Simulation summary

Crystal; Space group; System; measured; Functional; Remark; Result
bcc iron; -; -; ordered moment 2.2 μB (for Fe, polarized neutron diffraction); r²SCAN; -; "DOS within ~0.2 eV of E_F 0.736 states/eV per atom; average electron speed at the Fermi level 4.522 10⁵ m/s; spin polarization near E_F -66.50 %; largest local magnetic moment (spin contribution) 2.812 μB"
Co₃Al₄(0 1 0) slab; Cm, monoclinic; 4.1 Å film; -; PBEsol; -; specific surface energy 2.4 J m⁻²
FeIrCo₁₂; R3̄, rhombohedral; -; -; revTPSS; -; "DOS within ~0.4 eV of E_F 1.057 states/eV per atom; spin polarization near E_F -55.98 %; largest local magnetic moment (spin contribution) 2.624 μB"
Al4P2AsSb; R3m; (11-20) surface, 8.1 Å film; -; revTPSS; -; computed band gap E_g 1.0 eV
Rb₂Mg₂Br₃I₃; P6̄m2, hexagonal; -; -; PBEsol; -; E_f -1.6 eV/atom
GaAlSb₂; P4̄m2, tetragonal; -; -; PET-OMAD-S (machine-learned potential); -; mean atomic volume 29 Å³ per atom
alpha′-Ag₃In(1 1 1) slab; Pm3̄m, cubic; 4.8 Å film; -; PBEsol; doubtful; DOS within ~0.2 eV of E_F 0.330 states/eV per atom
VMo₃N₄; P6₃/mmc, hexagonal; -; -; WC; -; computed band gap E_g 0.0 eV
InAlGa2Sb4; Pmm2; -; -; PBE; -; E_f -0.1 eV/atom
MnP-type chromium monophosphide(0 1 0) slab; -; 6.0 Å film; -; PBE; doubtful; DOS within ~0.2 eV of E_F 1.003 states/eV per atom
ZnSnO₃ (zinc metastannate); C2/m, monoclinic; -; -; PBE; -; m_e* 0.25 m0
GeSb₂Se₂Te₂; R3m, rhombohedral; -; -; r2SCAN+SOC; doubtful: the gap is so narrow that the bands may be crossed or inverted; computed minimum direct energy gap 0.029 eV
TaNbN₂; P6̄m2, hexagonal; -; -; PBE; -; "cell parameter a 2.955 Å; lattice parameter c 5.782 Å"
α-silicon nitride; -; S-on-N substitution (site 2 of 4), 1 in 16; -; mBJ; -; "net spin magnetic moment per cell 1 μB; largest local magnetic moment (spin contribution) 0.043 μB"
LaCeO₂Te(1 0 0) slab; I4mm, tetragonal; 4.1 Å film; -; PBE; -; conduction band minimum below the vacuum level 2.1 eV
CeFe2Si2; I4/mmm; (101) surface, 7.3 Å film; -; LDA; doubtful; electron work function 4.4 eV
MnAu₂; I4/mmm, tetragonal; -; saturation moment per atom 1.16 μB (tetragonal, in a saturating field, field-induced ferromagnetic state, extrapolated to infinite field and 0 K, magnetization); optB86b-vdW; -; net magnetic moment μ 1.3 μ_B/atom
Ba2CaMoO6; I4/m; -; -; r²SCAN; -; "computed largest eigenvalue gap in the neighborhood of the Fermi level 2.573 eV; computed energy gap between occupied and unoccupied states 2.573 eV"
GaAlNP(112̄0) slab; P3m1, trigonal; 10.6 Å film; -; LDA; doubtful: it includes the strain energy of another functional's geometry; specific surface energy 0.5 J m⁻²
MgO; Fm-3m; -; formation enthalpy -143.84 kcal/mol (periclase); SevenNet-0+D3(BJ) (machine-learned potential); -; E_f -2.9 eV/atom
CdH₂(1 1 1) slab; Fm3̄m, cubic; 17.5 Å film; -; PET-OMat-S (machine-learned potential); doubtful: the cells may differ in a second way, such as a distortion that only some of them made, so their differences needn't come from the stated change; specific surface energy -0.4 J m⁻²
rhombohedral BFO; R3c, rhombohedral; -; ordered moment 3.9 μB (for Fe, give or take 0.2, including the spin that spreads onto neighbouring oxygen, at 5 K, by inelastic neutron scattering, on a single crystal); r²SCAN; -; largest local magnetic moment (spin contribution) 3.758 μB
3R-tantalum(IV) sulfide; -; atomically thin sheet, 2 layers; TaS2 (P63/mmc): work function 5.6 eV; r2SCAN+D3(BJ); -; electron work function 6.1 eV
CoAuAl₃; P3m1, trigonal; -; -; PET-OMat-S (machine-learned potential); -; E_f -0.5 eV/atom